{"formula": "Ra2TiO4 (radium titanium oxide)", "sg": "C2/m, No. 12", "xc": "r²SCAN", "formation energy per atom [eV atom⁻¹]": -3.17}
{"formula": "Fe3O4", "sg": "Imma", "xc": "r2SCAN+U", "formation energy per atom [eV atom⁻¹]": -1.65, "experiment": "Fe3O4 (magnetite, α, Fd-3m): formation enthalpy -1118.4 kJ/mol (298 K)"}
{"formula": "SnOsSe (tin osmium selenide)", "sg": "Pmn2_1, No. 31", "case": "without spin polarization", "xc": "r²SCAN", "ρ_calc [g/cc]": 10.90, "cohesive energy [eV atom⁻¹]": 4.73}
{"formula": "Ta2RhIrSn2 intermetallic", "sg": "P-4m2, No. 115", "xc": "r2SCAN+rVV10", "magnetization M [Bohr magnetons per atom]": 0.00}
{"formula": "LaAg intermetallic", "sg": "Pnma, No. 62", "xc": "r²SCAN", "compression modulus [GPa]": 53, "experiment": "LaAg (Pm-3m): bulk modulus 48.9 GPa (270 K, from measured elastic constants)"}
{"formula": "LaRh3 intermetallic", "sg": "R-3m, No. 166", "xc": "PBE", "shear modulus G [GPa]": 35.4, "modulus of elasticity [GPa]": 98}
{"formula": "Ta2VB4C", "sg": "P6_3/mmc, No. 194", "xc": "r²SCAN", "V/N [Å³/atom]": 9.1}
{"formula": "lithium zinc antimonide (LiZnSb)", "sg": "F-43m, No. 216", "xc": "PBE", "ρ_calc [g/cc]": 5.14, "energy relative to competing phases [meV per atom]": -43, "cohesive energy [eV atom⁻¹]": 2.18, "experiment": "LiZnSb (GaGeLi type, P63mc): density 5.222 g/cm³"}